* Al$_4$MgSiP$_6$ in #113, temperature: 300: r²SCAN c-axis κ$_{lat}$ at room temperature from first-principles Boltzmann transport (r²SCAN) 39.30 W/m-K
* Sr$_4$Sb$_2$Te in #122, temperature: 300: r²SCAN+rVV10 c-axis κ$_{lat}$ at room temperature from first-principles Boltzmann transport (r²SCAN) 1.66 W/m-K
* ThAsH in #194, temperature: 300: r²SCAN c-axis κ$_{lat}$ at room temperature from first-principles Boltzmann transport (r²SCAN) 17.33 W/m-K
* AlCsSeS in #9, temperature: 300: r²SCAN c-axis κ$_{lat}$ at room temperature from first-principles Boltzmann transport (r²SCAN) 2.15 W/m-K
* Sb2Te3 in C2/m, temperature: 300: r²SCAN+rVV10 c-axis κ$_{lat}$ at room temperature from first-principles Boltzmann transport (r²SCAN) 1.09 W/m-K; vs experiment: Sb2Te3 (R-3m): thermal conductivity 1.6 W/(m K) (single crystal, 2.1e+20 carriers per cm³, along c, 300 K, p-type)
* WLu$_2$O$_6$ in #13, temperature: 300: r²SCAN c-axis κ$_{lat}$ at room temperature from first-principles Boltzmann transport (r²SCAN) 5.25 W/m-K
* orthorhombic lanthanum lutetium oxide, temperature: 300: r²SCAN c-axis κ$_{lat}$ at room temperature from first-principles Boltzmann transport (r²SCAN) 2.90 W/m-K
* In$_2$MgN$_2$ in #166, temperature: 300, grain: 20: r²SCAN+rVV10 c-axis κ$_{lat}$ at room temperature from first-principles Boltzmann transport (r²SCAN) 10.54 W/m-K
* chalcopyrite zinc germanium diarsenide in #122, temperature: 300: r²SCAN c-axis κ$_{lat}$ at room temperature from first-principles Boltzmann transport (r²SCAN) 20.21 W/m-K, relative increase in r²SCAN κ$_{lat}$ at room temperature on removing phonon-isotope scattering 3.1 %; vs experiment: thermal conductivity 11.3 W/(m K) (298 K)
* lanthanum oxytelluride in #164, temperature: 300: r²SCAN c-axis κ$_{lat}$ at room temperature from first-principles Boltzmann transport (r²SCAN) 8.99 W/m-K
* zinc carbodiimide in #166, temperature: 300: r²SCAN c-axis κ$_{lat}$ at room temperature from first-principles Boltzmann transport (r²SCAN) 7.45 W/m-K
* ZnMg$_2$O$_3$ in #71, temperature: 300: r²SCAN c-axis κ$_{lat}$ at room temperature from first-principles Boltzmann transport (r²SCAN) 15.37 W/m-K
* 4H-aluminium nitride, temperature: 300, grain: 20: r²SCAN c-axis κ$_{lat}$ at room temperature from first-principles Boltzmann transport (r²SCAN) 207.30 W/m-K; vs experiment: AlN (wurtzite, P63mc): thermal conductivity 2.5 W/(cm K) (single crystal, 300 K)
* Pd$_3$As$_2$Se$_4$ in #15, temperature: 300: r²SCAN+rVV10 c-axis κ$_{lat}$ at room temperature from first-principles Boltzmann transport (r²SCAN) 13.86 W/m-K
* tristrontium tellurate in #14, temperature: 300: r²SCAN c-axis κ$_{lat}$ at room temperature from first-principles Boltzmann transport (r²SCAN) 2.34 W/m-K
* LaMg2TaN4 in P3121, temperature: 300: r²SCAN c-axis κ$_{lat}$ at room temperature from first-principles Boltzmann transport (r²SCAN) 3.26 W/m-K
* W$_2$SeS$_3$ in #187, temperature: 300: r²SCAN+D4 c-axis κ$_{lat}$ at room temperature from first-principles Boltzmann transport (r²SCAN) 0.99 W/m-K
* AlInP$_2$ in #122, temperature: 300: r²SCAN+rVV10 c-axis κ$_{lat}$ at room temperature from first-principles Boltzmann transport (r²SCAN) 28.61 W/m-K
* ThY$_2$Ge$_4$Si$_8$O$_4$ in #166, temperature: 300: r²SCAN c-axis κ$_{lat}$ at room temperature from first-principles Boltzmann transport (r²SCAN) 5.76 W/m-K
* Ca2Si in Fm-3m, temperature: 300: r²SCAN c-axis κ$_{lat}$ at room temperature from first-principles Boltzmann transport (r²SCAN) 9.00 W/m-K
* alpha-aluminum oxide hydroxide, temperature: 300: r²SCAN c-axis κ$_{lat}$ at room temperature from first-principles Boltzmann transport (r²SCAN) 44.03 W/m-K; vs experiment: AlO(OH) (Pmn21): thermal conductivity 10.9 W/(m K) (polycrystal, 295 K, time-domain thermoreflectance)
* La3Bi2ThHO3 in Pmm2, temperature: 300: r²SCAN c-axis κ$_{lat}$ at room temperature from first-principles Boltzmann transport (r²SCAN) 2.20 W/m-K
* BiSb$_3$Te$_6$ in #166, temperature: 300: r²SCAN+rVV10 c-axis κ$_{lat}$ at room temperature from first-principles Boltzmann transport (r²SCAN) 0.62 W/m-K; vs experiment: thermal conductivity 1.4 W/(m K) (single crystal, 3.5e+19 carriers per cm³, in the basal plane, 300 K, p-type)
* V$_3$CdHgAgSr$_2$O$_{12}$ in #73, temperature: 300: r²SCAN c-axis κ$_{lat}$ at room temperature from first-principles Boltzmann transport (r²SCAN) 0.90 W/m-K
* rhombohedral perovskite lanthanum aluminum oxide, temperature: 300: r²SCAN c-axis κ$_{lat}$ at room temperature from first-principles Boltzmann transport (r²SCAN) 11.24 W/m-K; vs experiment: thermal conductivity 9 W/(m K) (295 K)
* Al$_3$Ga$_2$La$_3$O$_{12}$ in #142, temperature: 300: r²SCAN c-axis κ$_{lat}$ at room temperature from first-principles Boltzmann transport (r²SCAN) 7.77 W/m-K
* ZnMgO$_2$ in #26, temperature: 300: r²SCAN c-axis κ$_{lat}$ at room temperature from first-principles Boltzmann transport (r²SCAN) 32.61 W/m-K
* KNa3InGa3BiSb15 in Pm, temperature: 300: r²SCAN+rVV10 c-axis κ$_{lat}$ at room temperature from first-principles Boltzmann transport (r²SCAN) 0.31 W/m-K
* HgTe$_6$ in #5, temperature: 300: r²SCAN+rVV10 c-axis κ$_{lat}$ at room temperature from first-principles Boltzmann transport (r²SCAN) 1.01 W/m-K
* InLiSb$_4$ in #62, temperature: 300: r²SCAN c-axis κ$_{lat}$ at room temperature from first-principles Boltzmann transport (r²SCAN) 0.38 W/m-K
* hafnium molybdate in #12, temperature: 300: r²SCAN+rVV10 c-axis κ$_{lat}$ at room temperature from first-principles Boltzmann transport (r²SCAN) 1.57 W/m-K
* Hg2CdZnTe4 in P-42m, temperature: 300: r²SCAN+rVV10 c-axis κ$_{lat}$ at room temperature from first-principles Boltzmann transport (r²SCAN) 0.65 W/m-K